Compound; Symmetry; Case; Functional; Result; experimental value
HfSe2 (hafnium diselenide); Pnnm; -; PBE; formation energy from the elements -1.19 eV atom⁻¹; -
Sr2SiO3(CO3); P21; start: r²SCAN; G₀W₀@r2SCAN; "min. Eg^dir (G0W0, r2SCAN start) 8.17 eV; difference between the direct and fundamental band gaps (G0W0 from r2SCAN) 0.14 eV"; -
NaGeB3; Cm; -; r2SCAN; formation energy from the elements -0.10 eV atom⁻¹; -
CsTiBr3; P63/mmc; -; r2SCAN+U+rVV10; "D_calc 4.33 g/cc; formation energy with respect to competing phases -53 meV atom⁻¹"; -
SrTe (strontium telluride); P63/mmc; -; PBE; computed VBM–CBM gap 1.84 eV; SrTe (Fm-3m): smallest direct gap = 3.6 eV (optical spectroscopy)
ordered K2HgI1.5Br2.5; P1; -; HSE06; computed smallest direct band-gap energy Eg,dir 3.23 eV; -
BaLaFeTiO6; F-43m; -; r2SCAN+U; volume 12.5 Å3/atom; -
W3MnB4; Pmm2; no spin; r2SCAN; volume 9.8 Å3/atom; -
CrVO3; R-3; -; r2SCAN; volume 9.8 Å3/atom; -
BaZn5P4; R3m; -; r2SCAN+rVV10; formation energy from the elements -0.49 eV atom⁻¹; -
TlHgF2; P-1; -; r2SCAN+rVV10; "D_calc 9.33 g/cc; E_coh 2.82 eV atom⁻¹"; -
Tl3VO4 (thallium(I) orthovanadate); Imm2; -; r2SCAN; "D_calc 7.68 g/cc; E_coh 4.46 eV atom⁻¹"; -